Task: estimate the HSE06 hybrid DFT result for Ag3PSe4 (Pmn21) (remark: without LO-TO splitting).
Answer: top optical phonon 434 cm⁻¹

Q: What does DFT (PBEsol) give for LaTeF (P63/mmc) (remark: without LO-TO splitting)?
A: The top optical phonon is 263 cm⁻¹.

Q: What does PET-OMAD-S (machine-learned potential) give for Sn5SSe2Te2 (R3m) (remark: without LO-TO splitting)?
A: The top optical phonon is 188 cm⁻¹.

Q: What does PET-MAD-S 1.6 (machine-learned potential) give for LaCoPoO6 (P312) (remark: without LO-TO splitting)?
A: The top optical phonon is 648 cm⁻¹.

Task: estimate the rVV10 result for SrRu2O6 (P-31m) (+1.6% biaxial strain parallel to (10-10)) (remark: without LO-TO splitting).
Answer: top optical phonon 624 cm⁻¹
Measurements on unstrained SrRu2O6 (layered hexagonal, Ru honeycomb, P-31m) find a highest zone-centre phonon of 632.5 cm⁻¹ (powder, 300 K, polarized Raman).

Q: What does HSE06 hybrid DFT give for SrCaAuSb (F-43m) (-0.75% uniaxial deformation along [100]) (remark: without LO-TO splitting)?
A: The top optical phonon is 153 cm⁻¹.

Q: What does DFT (PBEsol) give for BaCu2HfS4 (I222) (+1.2% uniaxial deformation along [100]) (remark: without LO-TO splitting)?
A: The top optical phonon is 362 cm⁻¹.

Task: estimate the HSE06 hybrid DFT result for LaPdGa (P-6m2) (remark: without LO-TO splitting).
Answer: top optical phonon 183 cm⁻¹

Q: What does r2SCAN meta-GGA give for HfMoSi2C4 (P3m1) (+2% biaxial strain in (0001), no Poisson relaxation) (remark: without LO-TO splitting)?
A: The top optical phonon is 862 cm⁻¹.

Q: What does DFT (PBEsol) give for C11b HfPd2 (remark: without LO-TO splitting)?
A: The top optical phonon is 191 cm⁻¹.

Task: estimate the r2SCAN meta-GGA result for In4Al2PSb5 (P3m1) (+1.5% biaxial strain parallel to (0001)) (remark: without LO-TO splitting).
Answer: top optical phonon 332 cm⁻¹

Task: estimate the SevenNet-0+D3(BJ) (machine-learned potential) result for ZnTe (P6422) (+2.4% biaxial strain in the (11-20) plane) (remark: without LO-TO splitting).
Answer: top optical phonon 166 cm⁻¹
As measured, unstrained ZnTe (zinc blende, F-43m) has a highest zone-centre phonon of 177 cm⁻¹ (single crystal, 300 K, off-resonance Raman).